DFT results

According to HSE06, MgMnPt<sub>2</sub> [Pmmm, orthorhombic] has a volume per atom of 15.4 Å3/atom.

At the r2SCAN level, anatase titanium dioxide [I4<sub>1</sub>/amd, tetragonal] shows a volume per atom of 11.5 Å3/atom. Measurements on it find a volume of 11.17 Å³/atom (diffraction).

According to optB86b-vdW, La<sub>2</sub>TaNb<sub>3</sub>Au<sub>4</sub> [C222, orthorhombic] (on the lattice of La2TaNb3Ir4) has a theoretical band-gap energy of 0.00 eV.

According to PBEsol, HfV<sub>3</sub>N<sub>2</sub> [Amm2, orthorhombic] has an average DOS within approximately ±0.2 eV of the Fermi level of 0.850 states/eV per atom.

According to PBEsol, CaMg<sub>2</sub>N<sub>2</sub> (calcium magnesium nitride) [P-3m1, trigonal] (-1.5% uniaxial strain along [0001]) has a volume per atom of 12.9 Å3/atom.

At the HSE06 level, Fe2GaV [Fm-3m] shows a volume per atom of 11.2 Å3/atom.

According to r2SCAN, CuGa<sub>3</sub>As<sub>2</sub>Se<sub>2</sub> [P-4m2, tetragonal] (remark: doubtful: the gap is so narrow that the bands may be inverted) has an orientationally averaged effective hole mass (harmonic average) of 0.129 mₑ.

At the HISS level, TiRuNiZn [Pmmm, orthorhombic] shows a theoretical band-gap energy of 0.00 eV.

At the LDA level, AuIn [Pm-3m, cubic] (remark: without LO-TO splitting) shows a highest optical phonon frequency at Γ of 89 1/cm.

At the PET-OMAD-S (machine-learned potential) level, Hf3ZrC4 [Pm-3m] shows a Hill-averaged shear modulus G<sub>H</sub> of 152.9 GPa, a polycrystalline Young's modulus (Hill) of 373.3 GPa, a frequency of the highest optical mode at Γ in the computed cell of 554.0 1/cm, a mixing enthalpy with respect to Fm-3m ZrC and Fm-3m HfC of 3.421 meV atom⁻¹, a Poisson's ratio (Hill) of 0.221 and an aggregate compressional wave velocity V<sub>P</sub> of 6.139 km/s.

At the r2SCAN level, Fr2Li2ZnCuPo4 [C222] shows an E<sub>form</sub> of -0.71 eV/atom.

At the PBEsol level, Sm<sub>6</sub>ZnCu<sub>2</sub>Al<sub>3</sub> [Cmmm, orthorhombic] shows a theoretical band-gap energy of 0.00 eV.

According to PBEsol, K<sub>2</sub>Ag<sub>2</sub>SeTe [P-6m2, hexagonal] has an elastic constant C<sub>44</sub> of 12.27 GPa, a Poisson's ratio (Hill) of 0.268, an aggregate compressional wave velocity V<sub>P</sub> of 3.241 km/s, a transverse elastic wave velocity in the polycrystal of 1.824 km/s and a θ<sub>D</sub> from the mean sound velocity of 197.1 K.

At the WC level, MgCd2As2 [P-3m1] shows a Hill-averaged shear modulus G<sub>H</sub> of 22.44 GPa, a polycrystalline Young's modulus (Hill) of 60.06 GPa, an elastic constant C<sub>11</sub> of 98.25 GPa, an elastic constant C<sub>12</sub> of 57.97 GPa, an elastic constant C<sub>13</sub> of 36.71 GPa and an elastic constant C<sub>33</sub> of 100.5 GPa.

At the PET-OMAD-S (machine-learned potential) level, NaIrSSe [R3m, rhombohedral] shows an elastic constant C<sub>44</sub> of 12.22 GPa, a Poisson's ratio (Hill) of 0.302, an aggregate compressional wave velocity V<sub>P</sub> of 3.832 km/s, a transverse elastic wave velocity in the polycrystal of 2.039 km/s and a θ<sub>D</sub> from the mean sound velocity of 253.8 K.

According to vdW-DF3-opt2, MgLaCu<sub>2</sub>Al [I-4m2, tetragonal] has an average DOS within approximately ±0.2 eV of the Fermi level of 0.814 states/eV per atom.

According to PBEsol, Cd<sub>2</sub>Br<sub>3</sub>Cl<sub>3</sub> [C2, monoclinic] (at 0.5 GPa) has a volume per atom of 29.9 Å3/atom.

According to MACE-MPA-0 (machine-learned potential), GaAl<sub>2</sub>N<sub>3</sub> [Immm, orthorhombic] (-0.75% biaxial strain in the (010) plane) has a volume per atom of 8.8 Å3/atom.

At the QSGW level, zinc-blende calcium telluride (at 1.5 GPa) shows a theoretical band-gap energy of 5.15 eV. In the lab, CaTe (Fm-3m) at ambient pressure shows an optical gap of 4.1 eV.

According to MACE-MPA-0 (machine-learned potential), Cu3Ti-type Cu<sub>3</sub>Sn (-1.2% biaxial strain in the (010) plane) has a frequency of the lowest Γ-point optical mode (negative values denote imaginary frequencies) of 89.41 1/cm.

According to HSE06, RuRh<sub>3</sub>Sn<sub>8</sub> [P422, tetragonal] has an E<sub>form</sub> of -0.45 eV/atom.

At the r2SCAN level, NbTa<sub>3</sub>Ru<sub>2</sub> [Amm2, orthorhombic] shows a mass per unit volume of 14.13 g/cm3, an average distance from each atom to its closest neighbor of 2.730 Å, an a of 4.546 Å, a lattice parameter b of 3.169 Å, a lattice constant c of 13.67 Å and a mean Ta–neighbor distance (8 nearest neighbors) of 2.776 Å.

According to r2SCAN, Ca<sub>3</sub>LaAl<sub>8</sub> [P3m1, trigonal] has a volume per atom of 21.6 Å3/atom.

At the HSE06 level, Y<sub>4</sub>Se<sub>3</sub>STe<sub>2</sub> [C2, monoclinic] shows a volume per atom of 31.6 Å3/atom.